zircon-type ytterbium orthovanadate(110) surface, 4.9 Å thick layer by DFT (PBEsol) → surface energy γ 0.7 J/m²
Cu3 Li1 (R-3m, rhombohedral) by HSE06 hybrid DFT → bulk elastic modulus 84 GPa
Ca2 Ni2 Zn1(100) surface (Immm, orthorhombic), 8.2 Å thick layer by r²SCAN-L → electron work function 3.0 eV
Cu2 Ga1 Zr1(110) surface (Fm-3m, cubic), 8.7 Å thick layer by rev-vdW-DF2 → electron work function 4.7 eV
Cl1 Cs3 F2(10-10) surface (P-3m1, trigonal), 15.2 Å thick layer by DFT (PBEsol) → ionization energy 5.4 eV
Ba1 O2 Sr1 (P4/mmm, tetragonal) by DFT (PBEsol) → theoretical Eg 2.0 eV
NbRhCuIn (F-43m), (110) surface, 4.4 Å film by DFT (PBEsol) → electron work function 4.4 eV
Ag1 Cl5 K4(100) surface (I4, tetragonal), 19.1 Å thick layer by PET-MAD-S 1.6 (machine-learned potential) → surface energy γ 0.2 J/m²
post-perovskite magnesium metagermanate, indium replacing germanium, 25% In-doped by HSE06 hybrid DFT → theoretical largest eigenvalue gap in the neighborhood of the Fermi level 3.123 eV, theoretical ε(lowest unoccupied) − ε(highest occupied) 0.000 eV, net magnetic moment of the simulation cell (spin only) 1 μ_B, highest spin magnetic moment among all atomic sites 0.216 μ_B [expt.: undoped MgGeO3 (Pbca): optical gap = 5.68 eV (polycrystal, 295 K, diffuse reflectance)]
cinnabar-type HgSe (P3221), Pb substituting for Hg, 1 in 12 by vdW-DF-C09 (remark: doubtful: it includes the strain energy of another functional's geometry) → substitution energy -0.6 eV
C1 Ge3 Si2 (I-4m2, tetragonal), neutral germanium vacancy (next to 4 Si), 54-atom host supercell, chemical potentials taken from the elemental phases by DFT (PBEsol) → formation energy E_f 1.4 eV
In2Ga2PAs3 (Pm), Se substituting for P, 1 in 4 by HSE06 hybrid DFT → theoretical largest eigenvalue gap in the neighborhood of the Fermi level 0.652 eV, theoretical ε(lowest unoccupied) − ε(highest occupied) 0.000 eV
Al5 Hf1 Ni1 (P4/mmm, tetragonal), zirconium replacing hafnium, 1 of 4 replaced by DFT-LDA → electronic density of states near the Fermi level (within about 0.4 eV) 0.385 states/eV per atom
HfPtNiZn (I-4m2), (100) surface, 4.0 Å film by r2SCAN meta-GGA → electron work function 4.3 eV
B1 americium phosphide, neutral phosphorus vacancy, 32-atom host supercell by DFT-LDA → electronic density of states near the Fermi level (within about 0.4 eV) 2.063 states/eV per atom, spin polarization around the Fermi energy 95.11 %, net magnetic moment of the simulation cell (spin only) 98.71 μ_B, highest spin magnetic moment among all atomic sites 5.818 μ_B
SnGeSe2Te2 (P1) by HLE16 → hole effective mass (harmonic mean over directions) 0.794 m_0, median of the optical transition energies 3.716 eV
trigonal Ge2Bi2Te5, arsenic replacing tellurium (next to 3 Bi and 3 Ge), 1 of 20 replaced by r²SCAN+rVV10 (remark: doubtful) → substitution energy 0.8 eV
Ba2 Ir2 O1 S3 (Pm, monoclinic) by LAK → electronic density of states near the Fermi level (within about 0.4 eV) 0.399 states/eV per atom
Al2 Ge2 La1, (11-20) thin film, roughly 8 angstroms thick by DFT-LDA → electron work function 3.9 eV
Ge1 Si1(001) surface (P4_122, tetragonal), 6.9 Å thick hydrogen-passivated film by DFT (PBEsol) → electron affinity χ 3.6 eV
LuAgTe2 (P-421m), (100) surface, 3.4 Å film by r2SCAN meta-GGA → ionization energy 5.3 eV
Ge2 Ni1 Y1(001) surface (Cmcm, orthorhombic), 4.1 Å thick layer by HSE06 hybrid DFT → electron work function 4.4 eV
In1 Sb1 Sn1(11-20) surface (P6_3mc, hexagonal), 8.5 Å thick layer by HISS → electronic density of states near the Fermi level (within about 0.2 eV) 0.259 states/eV per atom
Mo1 N6 W5 (P3m1, trigonal), neutral tungsten vacancy (site 5 of 5), 48-atom host supercell by r2SCAN meta-GGA → average outward breathing displacement of the defect's nearest neighbours -0.023 Å, maximum host-atom displacement 0.152 Å